We ran PBEsol on Si2CGe (100) (Pmn21) (10.1 Å film) and found that its E_vac − E_VBM is 4.90 eV.
When ordered PbS0.5Se0.5 (100) (P4/nmm) (6.4 Å film) is calculated with HSE06@PBE, the E_vac − E_VBM is 4.76 eV.
We ran PBEsol on HfSiC2 (11-20) (P3m1) (5.0 Å film) and found that its E_vac − E_VBM is 3.70 eV.
We ran LDA on a sheet of WSeTe (Pm) (1 layer) and found that its E_vac − E_VBM is 5.21 eV.
We ran PBEsol on the neutral Te vacancy (VTe) (6-fold site) in a sheet of SnSb2Te4 (28-atom cell) (remark: doubtful) and found that its E_vac − E_VBM is 4.41 eV.
When Si3Ge2Sn (11-20) (P3m1) (4.0 Å film, hydrogen-capped) is calculated with LDA, the E_vac − E_VBM is 5.11 eV.
We ran PBE on GeSc2Se2Te2 (100) (Imm2) (14.0 Å film) and found that its E_vac − E_VBM is 4.52 eV.
We ran PBEsol on Zn5S2Se2Te (100) (Imm2) (8.0 Å film) and found that its E_vac − E_VBM is 5.24 eV.
When B3 aluminium arsenide (110) (18.1 Å film) is calculated with HSE06@PBE, the E_vac − E_VBM is 5.74 eV. As measured, AlAs (F-43m) has an ionisation energy of 6 eV.
We ran HSE06@PBE on a (110) film of BaCl2 (barium dichloride) (about 10 Å thick, with Pb for the outermost Ba) and found that its E_vac − E_VBM is 7.80 eV.
When the (010) surface of CsI3 (caesium triiodide) (Pnma) (13.6 Å film) is calculated with PBE0@PBE, the E_vac − E_VBM is 6.72 eV.
We ran optB88-vdW on a sheet of ordered PdTe0.5Se1.5 (P21) (2 layers) (remark: doubtful) and found that its E_vac − E_VBM is 4.91 eV.
When wurtzite Si0.5Ge0.5 (10-10) (P63mc) (10.1 Å film, hydrogen-capped) is calculated with r2SCAN, the E_vac − E_VBM is 4.52 eV.
We ran WC on a sheet of MoS2 (moly disulfide) and found that its E_vac − E_VBM is 5.95 eV.
We ran HSE06@PBE on a sheet of orthorhombic germanium(II) sulfide (Pnma) (3 layers) and found that its E_vac − E_VBM is 5.40 eV. In the lab, GeS (orthorhombic (GeS-type, Pnma)) shows an ionisation energy of 5.7 eV (photoemission).
We ran r2SCAN+rVV10 on AlBN2 (11-20) (P3m1) (10.0 Å film) and found that its E_vac − E_VBM is 5.25 eV.